First-principles data

rhombohedral KLaS₂ (R3̄m) by LDA → average volume per atom 27 Å3/atom [experiment: volume 28.79 Å³/atom (300 K, diffraction)]
hexagonal N₃NbTa₂ (P6̄) by PBEsol → average volume per atom 11 Å3/atom
antifluorite Na₂Te by r2SCAN → average volume per atom 32 Å3/atom [experiment: volume 32.42 Å³/atom (diffraction)]
diamond-cubic Ge (Fd-3m) by r2SCAN → average volume per atom 23 Å3/atom [experiment: volume 22.64 Å³/atom (298 K, diffraction)]